TlPbBr3 [Pm-3m]
functional: LAK
remark: doubtful: it includes the strain energy of another functional's geometry
formation energy: -1.2 eV/atom

Mg3CdHf4Pd6 [Pm]
functional: rVV10
volume: 19 Å³/atom

HfO3 [Cmcm]
functional: HSE06+D3(BJ)
calculated band gap: 5.2 eV

W2CoPd2Si4 [P3m1]
functional: DFT-LDA
formation energy: 0.0 eV/atom

F (elemental fluorine) [Cmce]
functional: r2SCANh
calculated band gap: 5.1 eV

Hf2OsIn [P4/mmm]
functional: PET-OMat-S (machine-learned potential)
formation energy: -0.4 eV/atom

W5Co [Cmmm]
functional: DFT (PBEsol)
density of states within about 0.2 eV of the Fermi level: 0.855 states/eV per atom
spin polarisation near the Fermi level: -32.18 %
largest spin moment on one atom: 1.264 μB

Ta2MoPd9 [P4/mmm], +3.6% biaxial strain in the (001) plane, other dimensions held
functional: MACE-MPA-0 (machine-learned potential)
energy relative to the unstrained cell: 48.26 meV/atom
mean in-plane stress, positive in tension: 12.40 GPa

β1-potassium hexafluorouranate(IV)
functional: SevenNet-0 (machine-learned potential)
volume: 16 Å³/atom
measured: volume = 15.49 Å³/atom (diffraction)

PdSi2 [C2/m]
functional: DFT-LDA
density of states within about 0.2 eV of the Fermi level: 0.275 states/eV per atom

Mg3Y4Ag [P4/mmm], -1% (110) biaxial strain
functional: r2SCAN meta-GGA
calculated band gap: 0.0 eV

ScAl2CNO [R-3m]
functional: r2SCAN meta-GGA
lattice constant a: 3.228 Å
lattice constant c: 44.42 Å
density: 3.502 g/cm³
mean distance to the nearest neighbour: 1.968 Å

Ti2InN [R-3m]
functional: r2SCAN meta-GGA
bulk modulus: 145 GPa

Rb2SBr4 [I4/mmm]
functional: AM05
electron effective mass: 0.77 m_e

Tl2ZnSnSe4 [I-42m]
functional: HSE12
volume: 28 Å³/atom

YbFe2Ge2 [I4/mmm], in the ferromagnetic phase
functional: DFT (PBEsol)
magnetic moment: 0.5 μB/atom